We ran PBE+D3(BJ) on WTaO4 (space group P-6m2) and found that its density of states N(E) averaged over approximately EF ± 0.2 eV is 0.494 states/eV per atom.
When bcc elemental rubidium (uniaxial strain ε = +3% along [001]) is calculated with PET-OMAD-S (machine-learned potential), the energy difference ΔE with respect to the unstrained lattice is 0.346 meV per atom and the uniaxial tensile stress (negative in compression) is -0.091 GPa.
When Sr2MgSn2O7 (space group P-421m) is calculated with PBEsol+D3, the calculated electronic band gap is 2.33 eV.
We ran DFT (PBEsol) on Ba3ZrTi2O9 (space group #25) (uniaxial strain ε = -2% along [001]) (remark: doubtful) and found that its reciprocal of the direction-averaged inverse hole effective mass is 1.252 m₀.
When CoPt2Cu (space group R3m) is calculated with DFT (PBEsol), the mean atomic volume is 13.3 Å3/atom.
When ordered Al0.2Sc0.8N (space group #166) ((0001)-plane biaxial strain: -1%) is calculated with DFT (PBE), the calculated minimum direct energy gap is 1.257 eV.
We ran rVV10 on VSnS4 (space group C2/m) and found that its density of states N(E) averaged over approximately EF ± 0.2 eV is 0.467 states/eV per atom, its spin polarisation of the electronic states near the Fermi level is 60.61 % and its maximum site-projected spin moment is 0.808 μB.
When Sn3S2Se4 (space group #146) (under an applied pressure of 1.5 GPa) is calculated with PBE+D3(BJ) (remark: without LO-TO splitting), the highest-frequency Γ mode without LO–TO splitting is 297 cm^-1.
Experimentally, NiZn (Pm-3m) has a volume of 12.30 Å³/atom (diffraction). When B2 NiZn is calculated with DFT (r2SCAN), the mean atomic volume is 11.6 Å3/atom.
When WSO6 (space group #123) is calculated with DFT (PBE), the E_form is -0.90 eV/atom.
When CdMnS2 (space group #156) is calculated with DFT (PBE) (remark: not the ground state), the mean atomic volume is 24.2 Å3/atom.
When PdCo2 (space group #71) is calculated with DFT (PBE), the density of states N(E) averaged over approximately EF ± 0.2 eV is 1.101 states/eV per atom, the Fermi-surface average of vF is 2.903 10⁵ m/s, the spin polarisation of the electronic states near the Fermi level is -75.82 % and the maximum site-projected spin moment is 1.792 μB.
We ran DFT (r2SCAN) on a sheet of ZrPtS3Se (remark: doubtful: it includes the strain energy of another functional's geometry) and found that its E_form is -1.01 eV/atom.
We ran DFT (PBE) on Ni6MoSi6 (space group P6/mmm) and found that its E_form is -0.47 eV/atom.
Experimentally, unstrained KCoF3 (perovskite, Pm-3m) has a density of 3.82 g/cm³. We ran DFT (PBEsol) on KCoF3 (potassium cobalt trifluoride) (space group #123) (uniaxial strain ε = -0.8% along [110]) and found that its cell parameter a is 3.993 Å, its lattice parameter c is 8.130 Å, its density is 3.973 g/cm³, its mean nearest-neighbour distance is 2.166 Å, its distance from fluorine to the closest atom in its first coordination shell is 1.996 Å and its longest F bond length in the first coordination shell is 2.032 Å.
Experiment gives AlF3 (R-3c) a band gap of 11.0 eV (approximate value). We ran HSE06@PBE on α-AlF3 (space group R-3c) and found that its calculated minimum direct energy gap is 10.19 eV.
When PbSbAsO6 (space group #163) ((0001)-plane biaxial strain: +2.4%) is calculated with HSE06@PBE, the calculated electronic band gap is 2.75 eV.
When SiO2 (silicon dioxide) (space group #15) (uniaxial strain ε = -0.8% along [001]) is calculated with DFT (PBEsol), the longest Si bond length in the first coordination shell is 1.622 Å.
When LiAlPBr (space group #160) is calculated with DFT (LDA), the mean atomic volume is 22.6 Å3/atom.
We ran DFT (PBE) on GaAlAsSb (space group #160) and found that its mean atomic volume is 27.0 Å3/atom.
When ordered Mg2Si0.5Ge0.5 (space group #123) (uniaxial strain ε = +1.5% along [100]) is calculated with DFT (PBE), the lattice parameter c is 6.366 Å, the density is 2.499 g/cm³, the mean nearest-neighbour distance is 2.761 Å, the distance from germanium to the closest atom in its first coordination shell is 2.765 Å, the longest Ge bond length in the first coordination shell is 2.793 Å and the mean lateral strain ε_lat is -0.245 %.
When ordered Cd0.75Hg0.25Te (space group #215) is calculated with DFT (LDA), the Poisson's ratio νH in the Hill approximation is 0.350, the aggregate compressional wave velocity VP is 3.184 km/s, the polycrystalline transverse sound velocity is 1.528 km/s and the θD^el is 158.4 K.
When AgCu2Sn (space group Pmn21) (-0.5% biaxial strain in the (001) plane) is calculated with DFT (PBEsol), the longest Cu bond length in the first coordination shell is 3.051 Å and the out-of-plane strain ε⊥ for the (001) orientation is 0.558 %.
We ran PET-OMat-S (machine-learned potential) on NiAuSi4 (space group #123) and found that its E_form is -0.01 eV/atom.
When Cr2Te3 (dichromium tritelluride) (space group #148) is calculated with DFT (PBE), the E_form is -0.21 eV/atom.
Experiment gives unstrained Cs2O (R-3m) a band gap of 2.0 eV. We ran DFT (LDA) on anti-CdCl2-type cesium monoxide ((0001)-plane biaxial strain: +1%) and found that its calculated electronic band gap is 0.77 eV.
When MnNiCo6 (space group #123) is calculated with MEAM (force field), the B0 is 198 GPa.
We ran DFT (r2SCAN) on TaNSe (space group P21/c) (-0.8% uniaxial strain along [010]) and found that its cell parameter a is 5.595 Å, its cell length b is 5.686 Å, its lattice parameter c is 5.574 Å, its density is 10.38 g/cm³, its mean nearest-neighbour distance is 2.259 Å and its distance from selenium to the closest atom in its first coordination shell is 2.616 Å.
In experiments on YPb3 (Pm-3m), the volume is 27.89 Å³/atom (diffraction). We ran PET-MAD-S 1.6 (machine-learned potential) on YPb3 (space group #221) and found that its mean atomic volume is 28.8 Å3/atom.
When NbRuAl2 (space group #119) is calculated with PET-OMat-S (machine-learned potential), the E_form is -0.35 eV/atom.
We ran DFT (PBEsol) on PtCu2NiSi4 (space group Pm) (remark: doubtful: it includes the strain energy of another functional's geometry) and found that its E_form is -0.30 eV/atom.
When wurtzite SiGe (space group P63mc) (-0.8% biaxial strain in the (0001) plane) is calculated with PET-OMat-S (machine-learned potential), the energy difference ΔE with respect to the unstrained lattice is 1.588 meV per atom and the average in-plane stress (tensile positive) is -1.484 GPa.